Computed values

Q: What does DFT (r2SCAN) give for orthorhombic Sc3Sb2Se [Immm] (-1.2% uniaxial strain along [100])?
A: The volume is 24 Å³/atom.

Q: What does hybrid DFT (HSE06) give for orthorhombic Co2PtNiAlSi [I2_12_12_1]?
A: The volume is 13 Å³/atom.

Q: What does DFT (r2SCAN) give for tetragonal TaVNbRu [P4mm]?
A: The volume is 16 Å³/atom.

Q: What does DFT (PBEsol) give for monoclinic Tl2PbCl4 [C2/m]?
A: The volume is 34 Å³/atom.

Q: What does PET-OMat-S+D3(BJ) (machine-learned potential) give for orthorhombic SrMg2Ti2O7 [Imm2] (at 4 GPa)?
A: The volume is 11 Å³/atom.

Task: estimate the DFT (PBEsol) result for Rh2O3(II)-type indium oxide (+3% biaxial strain in the (001) plane).
Answer: volume 13 Å³/atom
When unstrained In2O3 (R-3c) is measured, the volume is 12.61 Å³/atom (diffraction).

Task: estimate the r²SCAN+D3(BJ) result for orthorhombic InGaTe3 [Cmc2_1] (+1.5% uniaxial strain along [100]).
Answer: volume 32 Å³/atom

Q: What does rMS-RPBEl give for orthorhombic Ba3SrSSe3 [Pmmm]?
A: The volume is 35 Å³/atom.

Q: What does mBEEF give for CsKNa2Te2 [P4mm]?
A: The volume is 38 Å³/atom.

Q: What does DFT (PBEsol) give for SrAu2O2 [I41/amd]?
A: The volume is 17 Å³/atom.

Task: estimate the DFT (PBEsol) result for tetragonal ZrO2 (zirconia) [P4_2/nmc] (-1% biaxial strain in the (100) plane).
Answer: volume 11 Å³/atom
Measurements on unstrained ZrO2 (P42/nmc) find a volume of 11.13 Å³/atom (diffraction).

Task: estimate the hybrid DFT (HSE06) result for TaIr5Al4 [P4/mmm].
Answer: volume 14 Å³/atom

Task: estimate the PET-OMat-S (machine-learned potential) result for CdCN2 [R-3m] (+0.75% uniaxial strain along [1-100]).
Answer: volume 14 Å³/atom
In the lab, unstrained CdCN2 (R-3m) shows a volume of 13.10 Å³/atom (diffraction).

Q: What does DFT (r2SCAN) give for rhombohedral YPt2Al [R-3m]?
A: The volume is 19 Å³/atom.

Task: estimate the DFT (r2SCAN) result for monoclinic LiS2 [P2_1/c].
Answer: volume 20 Å³/atom

Task: estimate the r²SCAN0 result for cubic Cu8Se3O [F-43m].
Answer: volume 21 Å³/atom

Q: What does DFT (PBEsol) give for cubic Ni7Hg [Fm-3m]?
A: The volume is 12 Å³/atom.

Task: estimate the r²SCAN+D3(BJ)-ATM result for tetragonal TaPt8 [I4/mmm].
Answer: volume 15 Å³/atom

Task: estimate the HSE12s result for tetragonal Na2TlPSe4 [I-42m] (at 4 GPa).
Answer: volume 25 Å³/atom

Task: estimate the hybrid DFT (HSE06) result for tetragonal Ti2Rh [I4/mmm] (-1% biaxial strain in the (100) plane).
Answer: volume 15 Å³/atom

Q: What does SevenNet-l3i5 (machine-learned potential) give for rhombohedral CdPbBr6 [R-3]?
A: The volume is 32 Å³/atom.

Task: estimate the PET-OMat-S (machine-learned potential) result for LiPd5As [P4/mmm].
Answer: volume 16 Å³/atom

Q: What does DFT (PBEsol) give for trigonal Ba2SrCaTa2O9 [P-3m1]?
A: The volume is 14 Å³/atom.

Q: What does BLYP give for A15 trichromium silicide (-2% biaxial strain in the (111) plane)?
A: The volume is 12 Å³/atom.
As measured, unstrained Cr3Si (Pm-3n) has a volume of 11.81 Å³/atom (diffraction).

Q: What does Hartree-Fock give for orthorhombic Cu2HgZrSe2Te2 [Fmm2] (-1% biaxial strain in the (100) plane)?
A: The volume is 32 Å³/atom.

Q: What does DFT (PBEsol) give for triclinic Ta3NbAs4O4 [P1]?
A: The volume is 15 Å³/atom.

Q: What does GFN1-xTB (tight binding) give for Al3P2As [P3m1]?
A: The volume is 21 Å³/atom.

Q: What does DFT (PBEsol) give for monoclinic Ca2VN3 [C2/c]?
A: The volume is 14 Å³/atom.

Task: estimate the DFT (PBEsol) result for orthorhombic Mg3CaO4 [Pmmm].
Answer: volume 11 Å³/atom

Task: estimate the PET-MAD-S 1.6 (machine-learned potential) result for ScIrRh6 [Fm-3m].
Answer: volume 14 Å³/atom

Task: estimate the DFT (PBEsol) result for tetragonal Ag2Cu2InSn [I4mm].
Answer: volume 18 Å³/atom

Q: What does DFT (PBEsol) give for hexagonal Mg4Pt2SnGe [P-6m2]?
A: The volume is 18 Å³/atom.